Computed values

| Crystal | Symmetry | System | Theory | Remark | Result | measured |
|---|---|---|---|---|---|---|
| monoclinic ordered Hf0.5Zr0.5O2 | P21/c, #14 | (001) surface plane, 10.8 Å thick film | PBE | - | γ_surf 1.28 J/m^2 | - |
| IrCoSi2 | P21 | - | PBEsol | doubtful | polycrystalline shear modulus in the Voigt-Reuss-Hill approximation 93.74 GPa; Hill Young's modulus EH 251.0 GPa; Poisson's ratio (Voigt–Reuss–Hill average) 0.339; longitudinal sound velocity vl (polycrystalline) 6.013 km/s; aggregate shear-wave velocity VS 2.969 km/s; θD from the mean sound velocity 433.5 K | - |
| rhombohedral Hf3S5Se | R3, #146 | - | r2SCAN+D3(BJ) | - | heat of formation -1.84 eV/atom | - |
| orthorhombic Ta2CN | Imm2, #44 | - | PBE | doubtful: it includes the strain energy of another functional's geometry | energy relative to the composition-weighted average of TaC and TaN in their P-6m2 forms -40.04 meV atom⁻¹ | - |
| monoclinic Cu2Na2TeO6 | C2/m, #12 | neutral copper vacancy defect, calculated in a cell of 33 atoms | PBEsol | - | mean radial displacement of the defect's first coordination shell (positive outward) 0.246 Å; maximum host-atom displacement 0.376 Å | - |
| hexagonal ZnPd3 | P63/mmc, #194 | (0001) surface plane, 6.8 Å thick film | PBE | - | density of states N(E) averaged over approximately EF ± 0.2 eV 1.125 states/eV per atom | - |
| hexagonal HCdOCl | P63mc, #186 | phosphorus substituting for oxygen, 1 in every 8 substituted | r²SCAN | - | cell length a 3.717 Å; unit cell dimension c 10.74 Å; average nearest-neighbor distance at the doped site 1.396 Å; volumetric strain based on volume per atom 6.255 % | - |
| In2SeS | R3m | sheet, 1 layer | HSE06@PBE | doubtful | valence band maximum below the vacuum level 6.78 eV | - |
| trigonal ordered GaSe0.5S0.5 | P-3m1, #164 | two-dimensional crystal, 1 layer thick | PBE+D3(BJ) | doubtful | valence band maximum below the vacuum level 6.16 eV | - |
| TaWS2Se2 | P-6m2 | - | revTPSS | doubtful | density of states N(E) averaged over approximately EF ± 0.4 eV 0.363 states/eV per atom | - |
| Bi2Te2S | R-3m | - | PET-OMat-S+D3(BJ) (machine-learned potential) | - | mean atomic volume 30.6 Å³/atom | volume = 32.29 Å³/atom (diffraction) |
| TiSn2S6 | - | sheet | HSE06 | - | calculated energy band gap 1.43 eV | - |
| zinc-blende CdS | F-43m, #216 | - | MACE-MPA-0 (machine-learned potential) | - | mean atomic volume 26.3 Å³/atom | volume = 24.81 Å³/atom (diffraction) |
| monoclinic ordered Al0.5Ga0.5As | Cm, #8 | - | MACE-MPA-0+D3(BJ) (machine-learned potential) | - | heat of formation -0.37 eV/atom | - |
| Cu2FeSnS4 | Fmm2 | - | PBE | - | largest local magnetic moment (spin contribution) 2.923 μ_B | - |
| tetragonal TaVC2 | P4/mmm, #123 | - | PBE | - | heat of formation -0.53 eV/atom | - |
| monoclinic ordered Hf0.5Ti0.5O2 | P2/c, #13 | (001) surface plane, 10.2 Å thick film | PBE | - | valence band maximum below the vacuum level 6.05 eV | - |
| tetragonal ordered Sc0.5Al0.5N | P4/mmm, #123 | (110) surface plane, 10.7 Å thick film | PBEsol | - | conduction band minimum below the vacuum level 2.46 eV | - |
| Ag | Fm-3m | (110) surface, 4.2 Å film | revPBE+D3(BJ) | - | calculated energy band gap 0.00 eV | bulk Ag (Fm-3m): band gap = 0 eV (a metal, no gap) |
| NbMoAs4 | C2/m | (100) surface, 4.2 Å film | r2SCAN+rVV10 | - | calculated energy band gap 0.00 eV | - |
| zinc-blende GaP | - | - | PBEsol+D3 | - | K0 90 GPa | bulk modulus = 88.7 GPa |
| tetragonal CoIrRu2 | I4/mmm, #139 | (100) surface plane, 5.6 Å thick film | PBE | - | mean nearest-neighbour (NN) spacing 2.566 Å; film thickness (nucleus to nucleus) 3.649 Å; shortest nearest-neighbor distance 2.526 Å | - |
| monoclinic ordered Sc0.5In0.25Ga0.25N | P21/m, #11 | cadmium substituting for gallium, 1 in every 4 substituted | r²SCAN | doubtful: it includes the strain energy of another functional's geometry | ΔE_sub 2.48 eV | - |
| rhombohedral ZnSiCS | R3m, #160 | (11-20) surface plane, 4.9 Å thick film | PBEsol+D3(BJ) | - | workfunction 4.48 eV | - |
| triclinic Mo3Se2S4 | P1, #1 | two-dimensional crystal, 2 monolayers | PBE+D3(BJ) | - | calculated minimum direct band gap 1.239 eV | - |
| KO3Cl | - | (010) surface slab, approximately 8 Å thick, with Se on the outermost O sites | HSE06@PBE | - | calculated minimum direct band gap 3.540 eV | - |
| Mg2AsCl | R3m | (11-20) surface, 8.7 Å film | HSE06 | - | conduction band minimum below the vacuum level 4.10 eV | - |
| Bi2O2Se | I4/mmm | Ti substituting for Bi, 1 in 10 | SevenNet-0 (machine-learned potential) | - | ΔE_sub -3.03 eV | - |
| Nb4VSe8 | P63/mmc | I substituting for Se (3-fold site), 1 in 16 | HSE06 | - | net μ_spin per cell 3.828 μ_B; largest local magnetic moment (spin contribution) 1.993 μ_B | - |
| InGa3O6 | Cm | F substituting for O (site 6 of 6), 1 in 18 | r²SCAN | - | cell length a 12.58 Å; b 3.163 Å; unit cell dimension c 6.007 Å; average bond length at the dopant site (3 nearest neighbors) 2.122 Å; volumetric strain based on volume per atom 2.136 % | - |
| C40 CrSi2 | - | (0001) surface plane, 8.4 Å thick film | r²SCAN | doubtful | mean nearest-neighbour (NN) spacing 2.384 Å; film thickness (nucleus to nucleus) 6.406 Å; shortest nearest-neighbor distance 2.330 Å | - |
| PtNi3Si4 | R3 | Ge substituting for Si (next to 6 Ni, 1 Pt and 6 Si), 25% Ge | LDA | - | density of states N(E) averaged over approximately EF ± 0.4 eV 0.387 states/eV per atom | - |